Calculated properties

* CaVO₃ (space group C2/c): r²SCAN+U shifted to the HSE06 gap 589 nm index of refraction with vibration direction approximately normal to (100) 2.50, n(589 nm) at 3° from c 2.82, RI at 589 nm (along b) 2.95
* La₆Ag₅Au (space group Cmmm): r2SCAN unscreened Drude plasma energy 4.52 eV, minimum unscreened ħω_p over polarizations 4.35 eV, ħω of the lowest plasmon 10.59 eV, localized surface plasmon resonance quality factor −ε1/ε2 at 633 nm 0.21, solar absorptance at zero transmittance 41 %, visible transmittance T_vis at a film thickness of 10 nm 33 %
* SrIrO₃ (space group Cmcm): r2SCAN ωp 1.46 eV, vF,rms 1.93 ×10⁵ m/s, product of electrical resistivity ρ and carrier mean free path λ 46.5 ×10⁻¹⁶ Ω m², minimum plasma energy ħω_p 0.14 eV, max. plasma freq. 2.33 eV, resistivity–mean free path product along the best axis 18.2 ×10⁻¹⁶ Ω m²
* Sc4Ru7As6 (space group Im-3m): r2SCAN Sc 3d electron count per atom (filled states) 1.8, occupied Sc 3d band center relative to the Fermi level -2.97 eV, Ru 4d electron count per atom (filled states) 7.4, occupied Ru 4d band center relative to the Fermi level -2.70 eV, As 4s electron count per atom (filled states) 1.5, occupied As 4s band center relative to the Fermi level -12.36 eV
* Na2Ti3O7 (space group P21/m): r2SCAN K0 105 GPa
* Y₂Ni₃ZnSi₄ (space group P4̄m2): r2SCAN EFG tensor eigenvalue Vzz for Y 3.94 ×10²¹ V/m², EFG asymmetry parameter η at the Y site 0.31, EFG tensor eigenvalue Vzz for Zn -1.67 ×10²¹ V/m², EFG asymmetry parameter η at the Zn site 0.00, Zn quadrupolar coupling constant CQ (absolute value) 4.91 MHz, highest-frequency Zn NQR line 1.47 MHz
* Hf₂Ti (space group Pnma): r2SCAN average volume per atom 20.7 Å3/atom
* Na₄AuTl (space group Fmmm): r2SCAN EFG tensor eigenvalue Vzz for Tl -10.2 ×10²¹ V/m², EFG asymmetry parameter η at the Tl site 0.11
* paralstonite barium calcium carbonate: HSE06 calculated band gap 6.10 eV
* Na₂Mg₂BiAs (space group P4mm): r²SCAN+rVV10 Mg–As nearest-neighbor distance 2.72 Å, Mg–Bi nearest-neighbor distance 2.91 Å, Na–As nearest-neighbor distance 3.05 Å, Na–Bi nearest-neighbor distance 3.11 Å
* La₂TiPt₃Si₄ (space group P4̄m2): r2SCAN real relative permittivity (n² − k²) at 633 nm 2.3, imaginary part of the dielectric function at 633 nm 17
* SnSiF6 (space group Fm-3m): r2SCAN Sn 5s electron count per atom (filled states) 1.9, occupied Sn 5s band center relative to the valence band maximum -2.23 eV, Sn 5p electron count per atom (filled states) 0.6, occupied Sn 5p band center relative to the valence band maximum -4.95 eV, Si 3p electron count per atom (filled states) 0.6, occupied Si 3p band center relative to the valence band maximum -5.69 eV
* MgZn₄Ga₂ (space group P1̄): r2SCAN ΔHf 0.00 eV atom⁻¹
* Rb₂LiCl₃ (space group Cmcm): r²SCAN+rVV10 shifted to the HSE06 gap n(0) 1.60, clamped-ion dielectric permittivity ε(∞) 2.57, refractive index at 589 nm 1.62, optical anisotropy Δn in the long-wavelength limit 0.007, birefringence at 589 nm 0.008, Abbe coefficient 53
* Mn₂PdZn₉ (space group C2/m): r2SCAN average volume per atom 14.1 Å3/atom
* ZrTaC (space group P3m1): r2SCAN worst-axis ρ0λ 15.3 ×10⁻¹⁶ Ω m², transport spin polarisation -17 %
* C₈H₁₄F₂O₅ (space group P1̄): r²SCAN+rVV10 H–O nearest-neighbor distance 0.98 Å, C–H nearest-neighbor distance 1.09 Å, C–F nearest-neighbor distance 1.36 Å, C–O nearest-neighbor distance 1.37 Å
* Y₈CN₃S₃ (space group R3̄m): r2SCAN elastic modulus c11 216 GPa, elastic modulus c12 64.2 GPa, elastic modulus c13 64.2 GPa, elastic modulus c33 192 GPa, elastic modulus c44 79.5 GPa, elastic modulus c14 -10.1 GPa
* HoRhZn (space group Pnma): r2SCAN real relative permittivity (n² − k²) at 633 nm -1.8, imaginary part of the dielectric function at 633 nm 23
* Y2RhBi (space group P21/m): r²SCAN+rVV10 Y 4d electron count per atom (filled states) 1.9, occupied Y 4d band center relative to the Fermi level -2.14 eV, Rh 4d electron count per atom (filled states) 8.5, occupied Rh 4d band center relative to the Fermi level -2.24 eV, Bi 6s electron count per atom (filled states) 1.6, occupied Bi 6s band center relative to the Fermi level -11.33 eV
* Ca5MgAg4 (space group P4/mmm): r2SCAN avg. Bader charge (Ca) 1.31 e, avg. Bader charge (Mg) -0.94 e, avg. Bader charge (Ag) -1.40 e
* CsPdF₃ (space group Pm3̄m): HSE06 calculated Eg^dir 4.00 eV
* Sb₂P₅O₁₆ (space group Pc): r2SCAN energy above the convex hull 54 meV per atom, cohesive energy 4.96 eV atom⁻¹, mass density 2.87 g/cm^3, E_form (SOC) -2.022 eV atom⁻¹
* PbAl(OH)₂F₃ (space group P1̄): GW (G0W0@r²SCAN) calculated Eg^dir 7.77 eV, VBM quasiparticle weight Z 0.81, quasiparticle residue at the bottom of the conduction band 0.86, calculated SOC-corrected band gap 7.10 eV, calculated SOC-corrected minimum direct gap 7.31 eV
* perovskite cerium scandate: r²SCAN+U elastic shear modulus 85.3 GPa, Young's modulus E 219 GPa, Poisson's ratio (μ) 0.28, mass density 5.89 g/cm^3, B 169 GPa, universal anisotropy index A^U 0.05 [experiment: bulk modulus 177 GPa (orthorhombic perovskite, 300 K, synchrotron powder XRD)]
* CoTa₃S₆ (space group P6₃22): r2SCAN K0 91 GPa
* Ag₈As (space group I4/mmm): r2SCAN real relative permittivity (n² − k²) at 633 nm -15, imaginary part of the dielectric function at 633 nm 14
* Li₆Au₅Zn (space group C2/m): r2SCAN ωp 6.78 eV, vF,rms 10.2 ×10⁵ m/s, product of electrical resistivity ρ and carrier mean free path λ 11.7 ×10⁻¹⁶ Ω m², minimum plasma energy ħω_p 6.02 eV, max. plasma freq. 7.24 eV, resistivity–mean free path product along the best axis 10.8 ×10⁻¹⁶ Ω m²
* Ca₃Au₂Sb₂ (space group C2/m): r²SCAN+rVV10 lightness (L*) 70, color coordinate a* -2, b* value -9, CIELAB chroma 9
* Ba₃Ag₂Zn₂ (space group Immm): r2SCAN avg. Bader charge (Ba) 1.10 e, avg. Bader charge (Ag) -1.14 e, avg. Bader charge (Zn) -0.52 e
* FeNi₁₂As₃ (space group P4/mmm): r2SCAN avg. Bader charge (Fe) 0.55 e, avg. Bader charge (Ni) 0.01 e, avg. Bader charge (As) -0.21 e
* CeNdN2 (space group R-3m): r2SCAN R(450 nm) 24 %, R(550 nm) 23 %, R(633 nm) 37 %, R(650 nm) 37 %